DFT results

| formula | space group | method | result | experimental value |
|---|---|---|---|---|
| MgHf4N5 | C2/m | phonons alone in r2SCAN, at 300 K | mean free path of electrons at 300 K in r2SCAN 5.0 nm | - |
| ZnWO4 | P2/c | Boltzmann equation in r2SCAN+U | share of the lattice thermal conductivity that is tunnelling between modes at 300 K by the Boltzmann equation in r2SCAN+U 8.00 %; ratio of the best direction's lattice thermal conductivity to the worst's at 300 K by the Boltzmann equation in r2SCAN+U 2.43; lattice thermal conductivity in its worst direction at 300 K by the Boltzmann equation in r2SCAN+U 2.72 W/(m K); mean width of the phonons, as a share of their frequency, at 300 K by the Boltzmann equation in r2SCAN+U 2.40 %; mean lattice thermal conductivity in r2SCAN+U at 300 K 4.50 W/(m K) | thermal conductivity = 3.17 W/(m K) (along b, 300 K, steady-state longitudinal heat flow) |
| Nb2LiO5 | P1, no. 1 | r2SCANh | electronic permittivity 6.20; lowest optical vibration at Γ 129 cm⁻¹; highest vibration at Γ, with the longitudinal shift 875 cm⁻¹ | - |
| HfZnN2 | P3m1, no. 156 | DFT-r2SCAN | lattice thermal conductivity in its best direction at 300 K by the Boltzmann equation in r2SCAN 9.47 W/(m K) | - |